DFT results

chalcopyrite AgGaSe2 / PBE+D3 / C33 64.97 GPa / C44 20.42 GPa / Poisson's ratio (Voigt–Reuss–Hill average) 0.370 / polycrystalline longitudinal elastic wave velocity v_l 3.757 km s⁻¹ / aggregate shear-wave velocity V_S 1.709 km s⁻¹ / θ_D from elastic constants 196.3 K [expt.: C33 70.7 GPa (inelastic neutron scattering), C44 21.2 GPa (inelastic neutron scattering), Debye temperature 156 K (chalcopyrite)]
TiMoN2 [P-6m2], on the lattice of HfMoN2 / WC / mean density of states in a window of roughly ±0.2 eV centred on E_F 0.502 states/eV per atom / average v_F 3.867 10⁵ m/s